AlFeO₄ (I4₁md), neutral oxygen vacancy (next to 2 Al and 1 Fe), 36-atom supercell by WC (remark: not the ground state) => net spin magnetisation per cell 18 Bohr magnetons, largest local magnetic moment (spin contribution) 2.916 Bohr magnetons
BaF₄H₂O₂Te (Pmn2₁), aluminum atom occupying a tellurium lattice site, 1 out of 4 by HSE06 => calculated largest spacing between adjacent energy levels near the Fermi level 3.724 eV, calculated E_gap (HOMO-LUMO) 1.976 eV, net spin magnetisation per cell 1 Bohr magnetons, largest local magnetic moment (spin contribution) 0.180 Bohr magnetons; vs expt.: undoped BaF4H2O2Te (Pmn21): optical gap 5.9 eV
CN₂NbTa₂ (11-20) (P3m1), 8.9 Å thick film by optB88-vdW => work function Φ 4.10 eV
AgBa₂O₄ (001) (I4/mmm), 12.9 Å thick film by MACE-MPA-0 (machine-learned potential) => surface energy σ 0.49 J m-2
Pb₅S₂Se₂Te (Cm), antimony atom occupying a lead lattice site (next to 3 S and 3 Se), 1 out of 15 by vdW-DF2 (remark: doubtful: it includes the strain energy of another functional's geometry) => energy of substitution 1.88 eV
BeTe₅Zn₄ (R3m), lithium atom occupying a zinc lattice site (site 3 of 4), 1 out of 16 by r2SCAN => unit-cell edge length a 4.249 Å, c-axis lattice parameter 52.50 Å, mean distance between the dopant and its 4 nearest neighbours 2.653 Å, relative change in volume per atom -0.164 %
S₃Sb₄SeTe₂ (Cm), bismuth atom occupying an antimony lattice site (next to 6 Te), 1 out of 12 by SCAN+rVV10 => energy of substitution -0.05 eV
Al₃Ca₃NiSi₂ (10-10) (P-62m), 17.7 Å thick film by PBEsol+DMFT => calculated band gap 0.00 eV